DFT results

With rev-vdW-DF2, we obtain for 3R-MoSe2 [R3m] a mean atomic volume of 20.5 Å³/atom.
Calculations on the tin zirconium chloride SnZrCl6 [R-3] (under uniaxial strain of -0.8% in the [0001] direction) with DFT-PBEsol yield a mean atomic volume of 27.3 Å³/atom.
With rVV10, we obtain for ordered AuBr0.5I0.5 [P-42_1m] (at 0.5 GPa) a mean atomic volume of 29.8 Å³/atom.
Calculations on HfTeHI [Cm] with SevenNet-l3i5+D3(BJ) (machine-learned potential) yield a mean atomic volume of 21.3 Å³/atom.
Calculations on CsNaCdSnS4 [I-4] with SCAN yield a mean atomic volume of 28.8 Å³/atom.
Calculations on the La-Sc-In compound LaScIn4 [P6/mmm] with HSE12+SOC yield a mean atomic volume of 25.4 Å³/atom.
Calculations on the barium tin oxide Ba4Sn3O10 [I4/mmm] with SOGGA yield a mean atomic volume of 14.8 Å³/atom.
With DFT-HSE06, we obtain for the barium scandium oxide Ba2ScO3 [Immm] (under uniaxial strain of -0.75% in the [001] direction) a mean atomic volume of 18.3 Å³/atom.
Calculations on the magnesium chromium oxide MgCrO2 [P4/mmm] with DFT-r2SCAN (remark: not the ground state) yield a mean atomic volume of 9.9 Å³/atom.
Calculations on the Sc-Zr-Zn compound ScZrZn [P4/nmm] with mBEEF (remark: doubtful: the cell isn't fully relaxed) yield a mean atomic volume of 20.8 Å³/atom.
Calculations on Eu3MgSe2Te2 [R3m] with DFT-r2SCAN yield a mean atomic volume of 29.5 Å³/atom.
With PBEsol+D3, we obtain for the sodium calcium zinc fluoride Na2CaZnF6 [Fm-3m] a mean atomic volume of 14.4 Å³/atom.
With MACE-MPA-0 (machine-learned potential), we obtain for YFe2SiP [I4mm] a mean atomic volume of 14.4 Å³/atom.
Calculations on 2H delafossite AuAlO2 with DFT-PBEsol yield a mean atomic volume of 11.1 Å³/atom.
Calculations on CsCu3Se2 [P-3m1] with PET-MAD-S 1.6+D3(BJ) (machine-learned potential) yield a mean atomic volume of 28.4 Å³/atom.
Calculations on SrAsH [P2_1/m] ((010)-plane biaxial strain: -1.6%) with DFT-PBEsol yield a mean atomic volume of 21.0 Å³/atom.
Calculations on AlBAs2 [P-4m2] (under uniaxial strain of -0.8% in the [001] direction) with DFT (LDA) yield a mean atomic volume of 17.5 Å³/atom.
With DFT-r2SCAN, we obtain for CoGe2 [Cmce] (-1.5% biaxial strain in the (001) plane) a mean atomic volume of 13.8 Å³/atom.
With LDA+U, we obtain for the calcium cobalt germanide CaCo2Ge2 [I4/mmm] a mean atomic volume of 15.3 Å³/atom.
With PET-MAD-S 1.6+D3(BJ) (machine-learned potential), we obtain for C2F6S [P2_1/m] (at 4 GPa) a mean atomic volume of 11.3 Å³/atom.
Calculations on Au2MnGeSe4 [I-42m] with DFT-HSE06 yield a mean atomic volume of 25.4 Å³/atom.
With DFT-PBEsol, we obtain for wurtzite-kesterite Ag2ZnSiS4 (under uniaxial strain of -3% in the [001] direction) a mean atomic volume of 20.0 Å³/atom.
Calculations on the strontium aluminum carbide SrAl2C2 [P-3m1] with r²SCAN+SOC yield a mean atomic volume of 14.1 Å³/atom.
Calculations on CaHfF6 [Fm-3m] with DFT-PBEsol yield a mean atomic volume of 19.0 Å³/atom.
With DFT-PBEsol, we obtain for the Co-Al compound Co2Al5 [C2/m] a mean atomic volume of 13.0 Å³/atom. As measured, Co2Al5 (P63/mmc) has a volume of 13.67 Å³/atom (diffraction).
With vdW-DF2, we obtain for Fe [Fm-3m] (at 7.5 GPa) (remark: doubtful) a mean atomic volume of 10.6 Å³/atom. Measurements on Fe (Fm-3m) at ambient pressure find a volume of 11.58 Å³/atom (diffraction).
Calculations on PbSn4SeTe4 [I4mm] with DFT (LDA) yield a mean atomic volume of 30.0 Å³/atom.
With MACE-MPA-0 (machine-learned potential), we obtain for Rb2MgSiS4 [I-42m] a mean atomic volume of 26.3 Å³/atom.
With DFT-r2SCAN, we obtain for InAlTe3 [P21/m] a mean atomic volume of 36.9 Å³/atom.
Calculations on the calcium gadolinium oxide Ca2GdO3 [P-3m1] with DFT-PBEsol (remark: not the ground state) yield a mean atomic volume of 13.7 Å³/atom.
Calculations on TiPtSi [F-43m] with DFT-PBEsol yield a mean atomic volume of 16.6 Å³/atom.
Calculations on Hg3Cd3SeTe5 [P3m1] with DFT-r2SCAN yield a mean atomic volume of 34.4 Å³/atom.